Calculations on rhombohedral Ca2 Hf1 N4 Zn2 (space group R-3m, no. 166) with r2SCAN, on the structure from r2SCAN, of the electrons alone, at long wavelengths yield a refractive index from the r2SCAN meta-GGA of 2.692 and a r2SCAN birefringence of 0.045.
With r2SCAN, we obtain for cubic F6 N1 Y3 (space group Fd-3m, no. 227) a volume of 13.6 Å³/atom.
Calculations on β-Ca with PBE yield a volume of 42.1 Å³/atom. Experiment gives Ca (Fm-3m) a volume of 43.63 Å³/atom (299 K, diffraction).
Calculations on rhombohedral Mo1 Na1 O2 (space group R-3m, no. 166) (nonmagnetic calculation) with r2SCAN yield a density ρ of 6.10 g/cm³, a cohesive energy of 4.91 eV atom⁻¹ and a N(EF) of 0.261 per eV per atom.